Formula & Space group & Case & Theory & Result & lab value \\
\hline
sodium thiochromite & P-3m1, trigonal & same cell size and shape as NaRhS₂ & WC & maximum local spin moment 2.753 Bohr magnetons & unstrained NaCrS2 (O3-type layered, rhombohedral, R-3m): ordered moment 3 μB (for Cr, quoted experimental value) \\
uranium monoarsenide & Pm-3m, cubic & - & LDA & heat of formation -0.37 eV per atom & UAs (Fm-3m): formation enthalpy -234.3 kJ/mol (298 K) \\